Calculated properties

compound & space group & case & functional & remark & result & expt. \\
\hline
HgTe & P2/c & - & r2SCAN & - & cell volume per atom 32.9 Å³ per atom & HgTe (F-43m): volume 33.70 Å³/atom (diffraction) \\
PdMnF$_{5}$ & C2/c, no. 15 & - & r2SCAN+U & - & magnetic moment per atom 0.00 μB per atom & - \\
RuUB$_{4}$ & Pbam, no. 55 & - & r2SCAN & the magnetic order is undecided & highest magnetic moment on any atom 1.53 Bohr magnetons; saturation magnetization 0.00 T; magnitude of the spin polarization at the Fermi level 0.0 %; energetic preference for ferromagnetism over the lowest-lying alternative ordering -4 meV per magnetic atom & - \\
GaInBi$_{2}$O$_{6}$ & Cm, no. 8 & - & HSE06 & - & calculated smallest direct band-gap energy E$_{g}$,dir 3.82 eV & - \\
Fe$_{4}$LiSe$_{4}$ & Cmm2, no. 35 & - & r2SCAN & - & cell volume per atom 20.5 Å³ per atom & - \\
GaLiSi$_{2}$N$_{4}$ & I$\bar{4}$, no. 82 & - & r2SCAN & - & bulk modulus B 198 GPa & - \\
lanthanum iron arsenide oxide & P4/nmm, no. 129 & - & r2SCAN & - & ρ 6.48 g cm⁻³; energy relative to competing phases -93 meV atom⁻¹; E$_{coh}$ per atom 5.59 eV/atom & - \\
Ni$_{7}$Zn$_{2}$O$_{10}$ & C2/m, no. 12 & - & r2SCAN+U & the magnetic order is undecided & magnetic moment per atom 0.00 μB per atom & - \\
W6Fe7 & R-3m & - & r2SCAN & - & magnetic moment per atom 0.00 μB per atom & - \\
CuLi$_{4}$Cl$_{5}$ & P4/nmm, no. 129 & - & r2SCAN & - & formation energy -1.74 eV/atom & - \\
K2Cu2ZrTe4 & P42/nnm & - & r2SCAN & - & ρ 4.83 g cm⁻³; E$_{coh}$ per atom 3.57 eV/atom & - \\
NbRbTe$_{3}$ & Pnna, no. 52 & - & r2SCAN+rVV10 & - & formation energy -0.74 eV/atom & - \\
Si$_{7}$Sb & I$\bar{4}$2m, no. 121 & - & PBE & - & bulk modulus B 76 GPa & - \\
TaLiNa$_{2}$O$_{4}$ & P2/c, no. 13 & - & PBE & - & formation energy -2.35 eV/atom & - \\
NiMnScSb$_{2}$ & I2$_{1}$2$_{1}$2$_{1}$, no. 24 & - & r2SCAN & - & highest magnetic moment on any atom 4.13 Bohr magnetons; saturation magnetization 0.46 T; magnitude of the spin polarization at the Fermi level 47 %; energetic preference for ferromagnetism over the lowest-lying alternative ordering 19 meV per magnetic atom & - \\
Mg$_{3}$SiS$_{4}$Br$_{2}$ & P2$_{1}$, no. 4 & compare: mixture & BEEF-vdW against the same mixture & - & BEEF-vdW energy relative to the mixture of competing phases 32 meV atom⁻¹ & - \\
Ir$_{3}$LaSi$_{2}$ & Imma, no. 74 & - & PBE & - & shear modulus 99.3 GPa; Young modulus 254 GPa & - \\
AuRbSe$_{2}$ & P4/mbm, no. 127 & - & HSEsol & - & calculated smallest direct band-gap energy E$_{g}$,dir 2.16 eV; calculated energy gap including spin-orbit interaction 1.81 eV; ρ 6.28 g cm⁻³; energy relative to competing phases -34 meV atom⁻¹ & - \\
Th$_{3}$Si$_{2}$ & P4/mbm, no. 127 & - & linear response in PBEsol & - & electron-phonon coupling constant λ 0.44 & - \\
Pb$_{4}$PtCs & I4/mcm, no. 140 & - & r2SCAN & - & magnetic moment per atom 0.00 μB per atom & - \\
Ni$_{7}$O$_{8}$ & Cmmm, no. 65 & - & r2SCAN+U & - & highest magnetic moment on any atom 1.68 Bohr magnetons; saturation magnetization 0.33 T; magnitude of the spin polarization at the Fermi level 100 %; energetic preference for ferromagnetism over the lowest-lying alternative ordering -35 meV per magnetic atom & - \\
CrCs$_{4}$SiP$_{4}$ & P2/m, no. 10 & - & r2SCAN+rVV10 & - & highest magnetic moment on any atom 1.91 Bohr magnetons; saturation magnetization 0.00 T; energetic preference for ferromagnetism over the lowest-lying alternative ordering -22 meV per magnetic atom & - \\
rubidium tetrachloroferrate(III) & Cmcm, no. 63 & - & r2SCAN+U & - & cell volume per atom 28.0 Å³ per atom & RbFeCl4 (Pnma): volume 31.08 Å³/atom (293 K, diffraction) \\
Os$_{9}$Ru & R3m, no. 160 & - & r2SCAN & - & cell volume per atom 14.0 Å³ per atom & - \\
SnAgCaF & P4/nmm, no. 129 & no spin & r2SCAN & - & ρ 5.73 g cm⁻³; E$_{coh}$ per atom 3.96 eV/atom; D(E$_{F}$) 0.198 per eV per atom & - \\
NaScBr4 & P2/c & - & r2SCAN & - & ρ 3.58 g cm⁻³; E$_{coh}$ per atom 3.62 eV/atom & - \\
CrTiV2O6 & R3 & - & r2SCAN+rVV10 & - & formation energy -2.82 eV/atom & - \\
KMoF4 & P21 & - & r2SCAN & - & cell volume per atom 15.8 Å³ per atom & - \\
ZrTi2Ga4 & I4/mmm & - & r2SCAN & - & cell volume per atom 16.5 Å³ per atom & - \\
CuGe$_{2}$N$_{3}$ & Imm2, no. 44 & - & r2SCAN & - & ρ 6.24 g cm⁻³; E$_{coh}$ per atom 4.35 eV/atom; D(E$_{F}$) 0.012 per eV per atom & - \\
AgPdMoCl6 & P21212 & - & r2SCAN+U+rVV10 & - & highest magnetic moment on any atom 2.06 Bohr magnetons; saturation magnetization 0.00 T & - \\
CdBaAsF & P4/nmm, no. 129 & - & r2SCAN+rVV10 & - & cell volume per atom 23.0 Å³ per atom & - \\